First-principles data

GAM gives trigonal Be2CdZnSe4 (No. 156) a cell volume per atom of 23 Å^3/atom. DD-PBE0 gives monoclinic BaAg2SnS2Se2 (No. 5) (+2% biaxial strain in the (001) plane) a computed E_g (direct) of 1.918 eV. SCAN+rVV10 predicts that tetragonal TlGe2Sb (No. 122) has a D(E) averaged from about 0.2 eV below to about 0.2 eV above E_F of 0.123 states/eV per atom. SCAN gives AuCu (P-6m2) a cell volume per atom of 14 Å^3/atom. In experiments on AuCu (P4/mmm), the volume is 14.39 Å³/atom (diffraction).